Computed values

Task: estimate the PBEsol result for a two-dimensional (2D) nanosheet of WS2 (tungsten disulfide) (remark: without LO-TO splitting).
Answer: highest zone-center phonon frequency 438 cm⁻¹

Task: estimate the MACE-MPA-0 (machine-learned potential) result for HfTi5N6 (P-31m) (remark: without LO-TO splitting).
Answer: highest zone-center phonon frequency 568 cm⁻¹

Q: What does r2SCAN give for B2 RuAl (Pm-3m) (at 6 GPa) (remark: without LO-TO splitting)?
A: The highest zone-center phonon frequency is 340 cm⁻¹.

Task: estimate the r²SCAN+D3(BJ) result for ordered In0.5Ga0.5Se (R3m) ([1-100] axis strained by +4.5%, remaining dimensions unchanged) (remark: without LO-TO splitting).
Answer: highest zone-center phonon frequency 259 cm⁻¹

Task: estimate the PET-OMat-S (machine-learned potential) result for Hf2 O6 V1 (P-3m1) (remark: without LO-TO splitting).
Answer: highest zone-center phonon frequency 599 cm⁻¹

Task: estimate the PBEsol result for MgHg2S3 (P3m1) (remark: without LO-TO splitting).
Answer: highest zone-center phonon frequency 341 cm⁻¹

Task: estimate the rev-vdW-DF2 result for ordered Hg0.5Zn0.5Te (R3m) (biaxial ε∥ = +1%, (0001) plane) (remark: without LO-TO splitting).
Answer: highest zone-center phonon frequency 167 cm⁻¹

Task: estimate the PBEsol result for S2 Se1 Te3 Zn6 (P31m) (biaxial ε∥ = -1.6%, (0001) plane) (remark: without LO-TO splitting).
Answer: highest zone-center phonon frequency 307 cm⁻¹

Q: What does SevenNet-0 (machine-learned potential) give for Sc2GaN3 (P-3m1) (remark: without LO-TO splitting)?
A: The highest zone-center phonon frequency is 648 cm⁻¹.

Task: estimate the RPBE result for Hg2 S3 Se1 Zn2 (P3m1) (remark: without LO-TO splitting).
Answer: highest zone-center phonon frequency 308 cm⁻¹

Task: estimate the PET-MAD-S 1.6 (machine-learned potential) result for TaNb2C3 (R32) (remark: without LO-TO splitting).
Answer: highest zone-center phonon frequency 550 cm⁻¹

Task: estimate the SevenNet-l3i5 (machine-learned potential) result for Au1 O2 Sb1 (P4mm) (remark: without LO-TO splitting).
Answer: highest zone-center phonon frequency 465 cm⁻¹

Task: estimate the PBEsol result for wurtzite boron nitride ([0001] axis strained by +3%, remaining dimensions unchanged) (remark: without LO-TO splitting).
Answer: highest zone-center phonon frequency 1093 cm⁻¹
Experimentally, unstrained BN (hexagonal, AA' stacking, P63/mmc) has a highest zone-centre phonon of 1366 cm⁻¹ (Raman spectroscopy).

Task: estimate the PBEsol result for TiO2 (P3221) (+1.6% biaxial strain in the (0001) plane) (remark: without LO-TO splitting).
Answer: highest zone-center phonon frequency 964 cm⁻¹
Experimentally, unstrained TiO2 (rutile, P42/mnm) has a highest zone-centre phonon of 826 cm⁻¹ (B2g, highest Raman-active mode).

Q: What does PBEsol give for GaBP2 (R3m) (remark: without LO-TO splitting)?
A: The highest zone-center phonon frequency is 730 cm⁻¹.

Task: estimate the PET-MAD-S 1.6 (machine-learned potential) result for F6 Ge1 In1 Na1 (F-43m) (remark: without LO-TO splitting).
Answer: highest zone-center phonon frequency 600 cm⁻¹